{"compound": "Ge3Ga3Sb3SeS2", "space_group": "P31m", "method": "HSE06+D3(BJ)", "cell volume per atom [A^3/atom]": 25.0}
{"compound": "In2SSe2", "space_group": "I4_1md", "method": "GGA-PBEsol", "cell volume per atom [A^3/atom]": 33.2}
{"compound": "Au6BSn2", "space_group": "Fm-3m", "method": "HSE12", "cell volume per atom [A^3/atom]": 18.3}
{"compound": "YLuPSbO8", "space_group": "I-4m2", "method": "GGA-PBEsol", "cell volume per atom [A^3/atom]": 13.0}
{"compound": "Ba2Sb", "space_group": "I4/mmm", "method": "HSE", "cell volume per atom [A^3/atom]": 43.4}
{"compound": "CaLaPt2Zn2", "space_group": "P-3m1", "method": "r²SCAN", "cell volume per atom [A^3/atom]": 21.4}
{"compound": "InGaN2", "space_group": "P3m1", "system": "at 6 GPa", "method": "vdW-DF-C09", "cell volume per atom [A^3/atom]": 13.2}
{"compound": "Ir2SiGe3", "space_group": "Pm", "method": "HSE12s", "cell volume per atom [A^3/atom]": 16.5}
{"compound": "HgZn3S2Se2", "space_group": "Pmm2", "method": "GGA-PBEsol", "cell volume per atom [A^3/atom]": 22.2}
{"compound": "MgYPdAu", "space_group": "F-43m", "method": "SG4", "cell volume per atom [A^3/atom]": 19.2}
{"compound": "TaNb3Co4Si4", "space_group": "P-43m", "method": "SevenNet-0 (machine-learned potential)", "cell volume per atom [A^3/atom]": 15.0}
{"compound": "B2 AlPt", "method": "PET-OMAD-S (machine-learned potential)", "cell volume per atom [A^3/atom]": 14.3}
{"compound": "TiNi4Ga", "space_group": "Cmmm", "method": "LDA", "cell volume per atom [A^3/atom]": 11.9}
{"compound": "Be4SeO7", "space_group": "F-43m", "method": "GGA-PBEsol", "cell volume per atom [A^3/atom]": 8.5}
{"compound": "Ni5Al3", "space_group": "Cmmm", "system": "+3% biaxial strain in the (010) plane", "method": "r²SCAN", "cell volume per atom [A^3/atom]": 11.6}
{"compound": "B20 nickel monosilicide", "space_group": "P2_13", "measured": "NiSi (Pnma): volume = 12.09 Å³/atom (diffraction)", "method": "LDA", "cell volume per atom [A^3/atom]": 10.9}